Simulation summary

| compound | symmetry | system | method | remark | result | measured |
|---|---|---|---|---|---|---|
| ZrHf2N4 | R3m | - | PET-OMAD-S (machine-learned potential) | - | Hill shear modulus 122.0 GPa; Hill-averaged Young's modulus 307.3 GPa; single-crystal elastic constant C11 396.5 GPa; single-crystal elastic constant C12 133.8 GPa; single-crystal elastic constant C13 109.2 GPa; single-crystal elastic constant C33 415.5 GPa | - |
| Al4TeSe2S | P3m1 | - | SevenNet-l3i5+D3(BJ) (machine-learned potential) | - | single-crystal elastic constant C44 6.25 GPa; Poisson's ratio (Hill) 0.315 | - |
| MnCoNi | P3m1, no. 156 | - | PET-OMat-S (machine-learned potential) | - | lowest zone-center optical phonon frequency (negative if imaginary) 117.1 cm-1 | - |
| NaMnTlO₃ | Fddd, no. 70 | - | PBE+U | - | a-axis lattice constant 6.708 Å; lattice parameter b 9.385 Å; lattice parameter c 19.74 Å | - |
| HfZrNb₂O₈ | Cm, no. 8 | - | GGA-PBE | - | V/N 14 Å^3/atom | - |
| NaCoZr₂F₁₁ | C2/m, no. 12 | - | PET-OMat-S (machine-learned potential) | - | V/N 15 Å^3/atom | volume = 13.98 Å³/atom (293 K, diffraction) |
| BN | Fmm2 | at 2 GPa | rev-vdW-DF2 | - | a-axis lattice constant 2.509 Å; lattice parameter b 6.278 Å; lattice parameter c 4.335 Å; ρ 2.414 g/cm³; average nearest-neighbor distance 1.446 Å; shortest N nearest-neighbour distance 1.446 Å | BN (c-BN, F-43m) at ambient pressure: density = 3.487 g/cm³ (298 K) |
| WMoCo6 | P-6m2 | -2% uniaxial strain along [0001] | GGA-PBE | - | V/N 11 Å^3/atom | - |
| NbZr3O8 | P-4m2 | - | revPBE | - | calculated bandgap 0.0 eV | - |
| VAsP | Pnma, no. 62 | - | GGA-PBE | - | calculated band gap on the k-point mesh, which may exceed the true gap (0 if below 0.1 eV) 0.00 eV | - |
| ordered ZnS₀.₅Se₀.₅ | P3m1, no. 156 | -1.2% biaxial strain in the (0001) plane | DFT-LDA | - | calculated minimum direct energy gap 1.367 eV | - |
| Sr4MgTi3O10 | I4/mmm | - | MACE-MPA-0 (machine-learned potential) | - | V/N 13 Å^3/atom | - |
| SrPb₃ | Pm3̄m, no. 221 | -1% biaxial strain in the (001) plane | r2SCAN meta-GGA | doubtful | density of electronic states g(E) within roughly 0.2 eV on either side of the Fermi level 0.456 states/eV per atom; average Fermi velocity 4.742 10⁵ m/s; energy difference ΔE with respect to the unstrained lattice 0.774 meV per atom | - |
| Hf₂TiCN₂ | Imm2, no. 44 | on the lattice of Hf2ZrCN2 | GGA-PBEsol | - | calculated bandgap 0.0 eV | - |
| Sn₂Pb₂SSe₃ | Pm, no. 6 | at 2 GPa | DFT-LDA | doubtful | conduction-band effective mass 0.17 mₑ | - |
| PdNiSi₂ | Pmn2₁, no. 31 | -3% biaxial strain in the (100) plane | GGA-PBE | - | V/N 13 Å^3/atom | - |
| ordered CuBr₀.₇₅Cl₀.₂₅ | Pm3̄m, no. 221 | - | GGA-PBEsol | - | V/N 18 Å^3/atom | - |
| NbAg₂ | I4/mmm, no. 139 | at 9 GPa | AM05 | - | density of electronic states g(E) within roughly 0.2 eV on either side of the Fermi level 0.636 states/eV per atom; average Fermi velocity 6.032 10⁵ m/s | - |
| Pd₃Co₅Si₈ | Cm, no. 8 | - | GGA-PBE | - | average Pd-site bond length (10 nearest neighbors) 2.618 Å | - |
| Cs₂PdI₆ | I4/mmm, no. 139 | -0.5% biaxial strain in the (001) plane | WC | doubtful: the gap is so narrow that the bands may be crossed or inverted | calculated minimum direct energy gap 0.430 eV | - |
| Nd2Fe12Ga5 | R-3m | - | GGA-PBE | - | ΔE_f -0.1 eV per atom | - |
| MgZnSe2 | P3m1 | - | MACE-MPA-0+D3(BJ) (machine-learned potential) | - | Hill shear modulus 18.45 GPa; Hill-averaged Young's modulus 49.74 GPa; single-crystal elastic constant C11 83.38 GPa; single-crystal elastic constant C12 46.10 GPa; single-crystal elastic constant C13 35.37 GPa; single-crystal elastic constant C33 90.88 GPa | - |
| ordered Sn₀.₅Ge₀.₂₅Si₀.₂₅ | P3m1, no. 156 | - | GGA-PBE | doubtful | Hill shear modulus 32.11 GPa; Hill-averaged Young's modulus 79.23 GPa; single-crystal elastic constant C11 97.15 GPa; single-crystal elastic constant C12 29.68 GPa; single-crystal elastic constant C13 19.97 GPa; single-crystal elastic constant C33 112.8 GPa | - |
| 4H-SiC | - | +0.75% biaxial strain in the (0001) plane | GFN1-xTB (tight binding) | - | energy difference ΔE with respect to the unstrained lattice 1.916 meV per atom; average of the two in-plane principal stresses (tension taken as positive) 3.583 GPa | - |
| Pt₂Ni₂GeSi₃ | Pm, no. 6 | -2.4% biaxial strain in the (010) plane | PET-OMat-S (machine-learned potential) | - | V/N 14 Å^3/atom | - |
| MgCdZn2O4 | Amm2 | +2% uniaxial strain along [100] | GW (G₀W₀@PBE) | - | calculated bandgap 1.7 eV | - |
| Y₃ReO₈ | Cmcm, no. 63 | - | MACE-MPA-0 (machine-learned potential) | - | ΔE_f -3.0 eV per atom | - |
| FeNiB₂ | I4̄m2, no. 119 | +3.6% biaxial strain in the (100) plane | WC | - | density of electronic states g(E) within roughly 0.2 eV on either side of the Fermi level 0.616 states/eV per atom; spin polarisation near the Fermi level -24.38 %; largest single-site spin moment (m_max) 1.400 μB | - |
| ScBiO₂Te | I4mm, no. 107 | -1% biaxial strain in the (110) plane | PET-OMAD-S (machine-learned potential) | - | lowest zone-center optical phonon frequency (negative if imaginary) 73.08 cm-1 | - |
| Al3AsSb2 | P3m1 | +3% biaxial strain in the (11-20) plane, other dimensions held | PBE0 | doubtful: it includes the strain energy of another functional's geometry | energy difference ΔE with respect to the unstrained lattice 32.88 meV per atom | - |
| 3C-Ag | - | - | GGA-PBE | - | single-crystal elastic constant C44 41.00 GPa | C44 = 46.1 GPa (single crystal) |
| ZrNbCN | P4mm, no. 99 | -1.5% biaxial strain in the (001) plane | PET-OMAD-S (machine-learned potential) | - | energy difference ΔE with respect to the unstrained lattice 10.33 meV per atom; average of the two in-plane principal stresses (tension taken as positive) -9.993 GPa | - |